## Sr₂CdH₆ (space group I4/mmm), on the lattice of Ba2CdH6
DFT-PBEsol results
calculated lowest direct bandgap: 2.328 eV

## SnGe₂SiO₈ (space group Cmmm), -0.8% uniaxial strain along [010]
mBJ results
calculated lowest direct bandgap: 3.659 eV

## Pb₆SSeTe₄ (space group Cm), -1% biaxial strain in the (100) plane
PBE0 results
calculated lowest direct bandgap: 1.519 eV

## Sr10N4SeS3 (space group P1), -3% biaxial strain in the (010) plane
HSE03 results
calculated lowest direct bandgap: 1.625 eV
directional harmonic mean hole mass ⟨1/mh*⟩⁻¹: 1.652 m_e
strain-induced change in total energy: 15.99 meV atom⁻¹
average in-plane stress (tensile positive): -3.476 GPa

## C₉H₅N (space group P1̄), at 1 GPa
PBEsol+D3(BJ) results
calculated lowest direct bandgap: 2.896 eV

## In₄Ga₂P₃As₃ (space group P4̄m2)
LAK results
calculated lowest direct bandgap: 1.173 eV

## NaClF (space group I4/mmm)
SCAN results
calculated lowest direct bandgap: 2.643 eV

## Tl₄CdHgSi₂Se₈ (space group P4̄2m)
MVS results
calculated lowest direct bandgap: 1.211 eV

## RbKCu₄Cl₄I₂ (space group Pm), +1.5% biaxial strain in the (100) plane
DFT-r2SCAN results
calculated lowest direct bandgap: 2.444 eV

## As2O3 (space group P-421c)
DFT-HSE06 results
calculated lowest direct bandgap: 4.253 eV
directional harmonic mean hole mass ⟨1/mh*⟩⁻¹: 2.008 m_e
expt.: As2O3 (monoclinic, P21/c): band gap = 4.0 eV

## LaTaO₄ (space group Pbca), +1.2% biaxial strain in the (001) plane
DFT-HSE06 results
calculated lowest direct bandgap: 4.231 eV
directional harmonic mean hole mass ⟨1/mh*⟩⁻¹: 0.908 m_e
strain-induced change in total energy: 3.921 meV atom⁻¹
average in-plane stress (tensile positive): 3.459 GPa

## C₁₄H₂₄Sn₂ (space group C2/m)
HSE06+D3 results
calculated lowest direct bandgap: 5.769 eV
directional harmonic mean hole mass ⟨1/mh*⟩⁻¹: 2.547 m_e

## CH3SiNO (space group Pnma), on the lattice of CH3GeNO
r2SCAN+D3(BJ) results
calculated lowest direct bandgap: 6.271 eV

## Mg2Sc2O5 (space group P63/mmc)
r2SCANh results
calculated lowest direct bandgap: 4.879 eV

## Ta₂Se₅ (space group Pmmn)
HSE06+D3 results
calculated lowest direct bandgap: 1.555 eV
directional harmonic mean hole mass ⟨1/mh*⟩⁻¹: 0.787 m_e

## Y₃NbO₇ (space group Pnma), on the lattice of La3NbO7
mBEEF results
calculated lowest direct bandgap: 3.305 eV

## Al4C2SSe (space group I-4)
MS2 results
calculated lowest direct bandgap: 1.771 eV

## In₂AlGaSe₄ (space group P1), -1.6% biaxial strain in the (010) plane
DFT-HSE06 results
calculated lowest direct bandgap: 1.254 eV

## β-MgMoO4 (space group C2/m), -2.25% biaxial strain in the (001) plane
DFT-HSE06 results
calculated lowest direct bandgap: 5.306 eV
strain-induced change in total energy: 8.568 meV atom⁻¹
average in-plane stress (tensile positive): -4.380 GPa
expt.: MgMoO4 (C2/m): optical gap = 4.97 eV (the energy at which the edge's Urbach tails converge, from 100 to 500 K, by optical absorption, on a single crystal)

## MoSe2 (space group P-6m2), at 1 GPa
HSE06+D3 results
calculated lowest direct bandgap: 2.007 eV
directional harmonic mean hole mass ⟨1/mh*⟩⁻¹: 0.956 m_e
expt.: MoSe2 (P63/mmc) at ambient pressure: smallest direct gap = 1.42 eV (bulk); MoSe2 (phase not stated): hole mass = 0.75 m_e (monolayer, spin-resolved, heavier of two spin-split valence bands)

## Rb₂O₈IBr (space group I4̄m2), at 2.5 GPa
DFT-PBEsol results
calculated lowest direct bandgap: 2.291 eV

## MgPbSnS₃ (space group P3m1)
DFT-r2SCAN results
calculated lowest direct bandgap: 0.813 eV

## SrCuSF (space group P4/nmm), -3.6% uniaxial strain along [001], other dimensions held
DFT-r2SCAN results
calculated lowest direct bandgap: 2.279 eV
expt.: unstrained SrCuSF (P4/nmm): band gap = 3.1 eV

## C23H25NO4 (space group P-1), at 2 GPa
SCC-DFTB+LJ (tight binding) results
calculated lowest direct bandgap: 2.213 eV

## CdPb₄S₃Se₂ (space group I4/mmm), on the lattice of MgPb4S3Se2
HISS+SOC results
calculated lowest direct bandgap: 0.916 eV

## Be₂SnGePAs₃ (space group P1), at 1.5 GPa
DFT-HSE06 results
calculated lowest direct bandgap: 1.591 eV
directional harmonic mean hole mass ⟨1/mh*⟩⁻¹: 0.206 m_e

## SnGe2C3Si2 (space group P1), +1.2% biaxial strain in the (001) plane
r2SCAN0 results
calculated lowest direct bandgap: 1.316 eV

## Al7PSb6 (space group I-4m2), +1% uniaxial strain along [100]
WC results
calculated lowest direct bandgap: 0.762 eV

## M'-YTaO₄, +1.2% shear strain between [010] and [001]
DD-r2SCANH results
calculated lowest direct bandgap: 7.049 eV
expt.: unstrained YTaO4 (C2/c): band gap = 5.0 eV (transmittance)

## CaC₂ (space group P4₂/mnm)
HSE12s results
calculated lowest direct bandgap: 3.576 eV

## Li₂TaBiO₆ (space group R3), +4.5% shear strain between [0001] and [11-20]
DFT-PBEsol results
calculated lowest direct bandgap: 1.723 eV

## pyrochlore Sc2Si2O7 (space group Fd-3m), +6.75% shear strain between [001] and [110]
DFT-r2SCAN results
calculated lowest direct bandgap: 4.313 eV